Computed values

Sc3Cd2InO8 (Cm) by r2SCAN -> cell length a 18.50 angstrom, lattice parameter b 3.434 angstrom, c 5.990 angstrom, lattice parameter β (conventional cell) 95.96 °
BaCaFe2O6 (P4/mmm) by MS0 -> density of states within about 0.4 eV of the Fermi energy 0.206 states/eV per atom, electron spin polarization in an energy window around E_F -16.61 %, largest on-site spin moment 3.172 Bohr magnetons
LaCoPoO6 (P312), neutral He interstitial, 27-atom cell, from the pure elements by r2SCAN -> E_form 0.65 eV
Rh3In (Pmmn, no. 59) by HSE06 -> calculated energy band gap 0.00 eV
Ba2AgZn3In4 (P-4m2, no. 115) by BEEF-vdW -> density of states within about 0.4 eV of the Fermi energy 0.550 states/eV per atom
Hf3Rh3Ni2B (P-62m, no. 189), neutral antisite B on the Ni sublattice, supercell size: 27 atoms, reference: pure elements by r2SCAN -> E_form 0.67 eV
Zr2Pt2GaAl (P-6m2), neutral Ga-on-Zr antisite, 36-atom cell by TM (remark: doubtful: the cells may differ in a second way, such as a distortion that only some of them made, so their differences needn't come from the stated change) -> density of states within about 0.4 eV of the Fermi energy 0.620 states/eV per atom
CaPt3Si (I4mm, no. 107), neutral O at an interstitial site, 25-atom simulation cell by MVS -> density of states within about 0.4 eV of the Fermi energy 0.249 states/eV per atom
Ga2STe2(100) surface (Imm2, no. 44), 12.3 Å thick by r2SCAN -> IP 5.72 eV
SrMgZnGe2 (I-4m2, no. 119) by PET-MAD-S 1.6 (machine-learned potential) -> bulk modulus B_0 53 GPa
MgTi3O6, (11-20)-oriented slab, thickness ≈ 8 Å, indices referred to the ordered cell, Se substituted for the outermost O by HSE06 -> calculated minimum direct band gap 0.885 eV
Rb2PdAgF6 (I4/mmm), Ba substituting for Rb, 1 in 6 by PBEsol -> density of states within about 0.4 eV of the Fermi energy 0.314 states/eV per atom
BaCu2Se2 (Pnma), (010) surface, 8.3 Å film by PBEsol -> calculated minimum direct band gap 0.870 eV [experiment: BaCu2Se2 (Pnma): optical gap = 1.8 eV (roughly, at room temperature, by optical transmission and diffuse reflectance, on a polycrystal)]
Mg5TiIr6(001) surface (Immm, no. 71), 13.0 Å thick by r²SCAN+D3(BJ) (remark: doubtful: it includes the strain energy of another functional's geometry) -> surface energy 2.27 J/m²
InAl4AsSb4(11-20) surface (R3m, no. 160), 8.7 Å thick by MS1 -> IP 5.07 eV
MoIr3 (P63/mmc), Sr substituting for Mo, 1 in 6 by PBEsol -> density of states within about 0.4 eV of the Fermi energy 0.545 states/eV per atom
Ba2OsInO6 (Fm-3m, no. 225), neutral O vacancy, supercell size: 40 atoms, reference: pure elements by MACE-MPA-0+D3(BJ) (machine-learned potential) (remark: not the ground state) -> E_form 4.33 eV
CdHg3SSe3 (Amm2, no. 38) by r2SCAN -> θ_D from elastic constants 153.4 K
Ti2PtPdIn2 (P-6m2, no. 187), substitutional Pb on the In site (next to 3 Pd, 2 Pt and 6 Ti), substituted fraction x = 1/12 by r2SCAN -> density of states within about 0.4 eV of the Fermi energy 0.714 states/eV per atom
La2RhAgBi4 (P-4m2, no. 115) by PBEsol -> density of states within about 0.4 eV of the Fermi energy 0.641 states/eV per atom
Rb2AgNbS4, (010) film, about 14 Å thick, with Se for the outermost S by HISS+SOC -> IP 5.66 eV
InAl4N2P3(11-20) surface (R3m, no. 160), 7.3 Å thick by HSE12s+SOC -> EA 3.89 eV
Hg3Zn5FeSe9 (P3, no. 143), far configuration by MS-PBEl (remark: doubtful: it includes the strain energy of another functional's geometry) -> defect–defect interaction energy (negative if attractive) 0.073 eV
MgLa2Y (I-4m2, no. 119) by vdW-DF-cx -> density of states within about 0.2 eV of the Fermi energy 1.497 states/eV per atom, average band velocity magnitude at E_F 2.599 10⁵ m/s